According to GGA-PBE, H-phase Ti₂AlN has a formation energy from the elements of -1.2 eV per atom.

According to GGA-PBEsol, Si₃GeAs₄O₂ (P1, #1) has a density of 4.047 g/cm3, a mean nearest-neighbor separation of 1.963 Å, a unit-cell parameter a of 6.056 Å, a cell length b of 6.079 Å, a unit-cell parameter c of 6.150 Å and an avg. NN distance (Si) of 1.669 Å.

At the GGA-PBEsol level, the Mg₂CdZnS₄ (112̄0) surface (R3̄m, #166) (5.5-Å-thick slab) shows a mean nearest-neighbor separation of 2.502 Å, a film thickness (nucleus to nucleus) of 3.788 Å and a minimum atomic pair distance r_min of 2.409 Å.

At the GGA-PBEsol level, NbW2CN2 (C2) shows a formation energy from the elements of -0.6 eV per atom.

At the LDA level, Bi₂PCl₂I (Pmn2₁, #31) shows a harmonic mean of the directional hole effective masses of 0.860 mₑ, a VRH shear modulus G of 9.68 GPa, a VRH-averaged elastic modulus E of 25.59 GPa and a νH of 0.321.

At the PW91 level, Mg₂Zn₂TeSe₃ (R3m, #160) shows a harmonic mean of the directional hole effective masses of 0.380 mₑ.

At the r²SCAN+rVV10 level, Ti₅Se₄ (I4/m, #87) shows a density of states within about 0.4 eV of the Fermi energy of 0.705 states/eV per atom.

At the GGA-PBEsol level, Cu₂SnBi (P6̄m2, #187) shows a C33 of 144.1 GPa, a C44 of 42.81 GPa, a νH of 0.326, a polycrystalline longitudinal sound velocity of 3.717 km s⁻¹, a polycrystalline transverse sound velocity of 1.888 km s⁻¹ and an elastic Debye temperature θD of 233.5 K.

According to r²SCAN, the (100) surface of Li2PbGeS4 (I-42m) (16.2 Å film) has an ionisation energy of 6.5 eV.

According to GGA-PBEsol, the (001) surface of ZnPt (P213) (9.7 Å film) has an E_surf of 1.5 J m⁻².

At the PBE+D3(BJ) level, an atomically thin sheet of SbGaSe₂Te (Cm, #8) (1 monolayer) shows a mean nearest-neighbor separation of 2.547 Å, a z_max − z_min of the atomic positions of 7.819 Å, a unit-cell parameter a of 4.063 Å and a cell length b of 6.624 Å.

At the GGA-PBE level, an atomically thin sheet of 1T-vanadium ditelluride (number of layers: 2) shows a computed band-gap energy of 0.0 eV.

At the WC level, a (001) film of Sn (about 9 Å thick) shows a density of states within about 0.2 eV of the Fermi energy of 0.547 states/eV per atom.

According to LDA, the orthorhombic nickel monosilicide (100) surface (Pnma, #62) (10.1-Å-thick slab) has an E_surf of 2.6 J m⁻².

At the LDA level, the polar orthorhombic zirconium dioxide (100) surface (7.9-Å-thick slab) shows an ionisation energy of 7.7 eV.

According to GGA-PBEsol, the YMnSi (100) surface (P4/nmm, #129) (3.9-Å-thick slab) has an E_surf of 1.8 J m⁻².

At the GGA-PBE level, the CdHgZnTe₃ (010) surface (Imm2, #44) (6.9-Å-thick slab) shows an EA of 4.0 eV.

According to PET-OMAD-S+D3(BJ) (machine-learned potential), the (100) surface of SrAgSeF (P4/nmm) (6.3 Å film) has an E_surf of 1.1 J m⁻².

At the PET-MAD-S 1.6 (machine-learned potential) level, K₂PdBrCl₃ (Amm2, #38) shows a mixing enthalpy with respect to P4/mmm K₂PdBr₄ and P4/mmm K₂PdCl₄ of -0.165 meV/atom.

According to GGA-PBE, B_Si in GeSiN₂O (Cm, #8) (1-in-6 replacement) has a net spin magnetization integrated over the cell of 1 μB and a largest atomic spin magnetic moment of 0.217 μB.

At the SevenNet-l3i5 (machine-learned potential) level, ordered In₀.₅Al₁.₅O₃ (R3, #146) shows a VRH shear modulus G of 105.5 GPa, a VRH-averaged elastic modulus E of 269.5 GPa, a C11 of 380.8 GPa, a C12 of 156.8 GPa, a C13 of 104.4 GPa and a C33 of 333.2 GPa.

At the SevenNet-l3i5+D3(BJ) (machine-learned potential) level, the α-copper indium diselenide (110) surface (6.2-Å-thick slab) shows an E_surf of 0.5 J m⁻².

According to GGA-PBE, the CrMnTe₂ (101̄0) surface (P3̄m1, #164) (3.5-Å-thick slab) has a density of states within about 0.2 eV of the Fermi energy of 0.657 states/eV per atom, a spin polarization ratio near the Fermi energy of -7.57 % and a largest atomic spin magnetic moment of 4.122 μB.

At the LDA level, Bi4S5Te (C2/m) shows an electron effective mass m* of 0.17 mₑ.

According to GGA-PBEsol, CuZnSe₂ (R3m, #160) has a density of states within about 0.2 eV of the Fermi energy of 0.477 states/eV per atom and a Fermi-surface average of vF of 4.578 10⁵ m/s.

According to HSE06@PBE, α-NaFeO2-type sodium indate (with +2.4% equibiaxial strain parallel to (0001) in the ordered crystal's frame) has a computed max. energy gap near EF of 3.079 eV and a computed HOMO-LUMO gap of 3.079 eV. Measurements on unstrained NaInO2 (R-3m) find a band gap of 3.85 eV (powder, diffuse reflectance).

At the GGA-PBEsol level, a (001) slab of sodium hexafluorophosphate (NaPF₆) (Fm3̄m, #225) (11.7-Å-thick slab) shows a mean nearest-neighbor separation of 1.703 Å, a film thickness (nucleus to nucleus) of 11.18 Å and a minimum atomic pair distance r_min of 1.597 Å.

According to GGA-PBE, sodium tetraselenophosphate (Na₃PSe₄) (P4̄2₁c, #114) has a K0 of 20 GPa.

According to HSE03, the TiSiC₂ (112̄0) surface (R3m, #160) (6.4-Å-thick slab) has an ionisation energy of 4.5 eV.

According to GGA-PBEsol, tetralithium orthosilicate (Li₄SiO₄) (Cmcm, #63) has a formation energy from the elements of -2.4 eV per atom. In the lab, Li4SiO4 (P21/m) shows a formation enthalpy of -556.9 kcal/mol (298 K).

At the LDA level, Mo₄SSe₄Te₃ (Pm, #6) (remark: doubtful: it includes the strain energy of another functional's geometry) shows a formation energy from the elements of -0.6 eV per atom.

At the LDA level, the AlB₃P₂As₂ (112̄0) surface (R3m, #160) (8.5-Å-thick slab) shows an ionisation energy of 5.3 eV.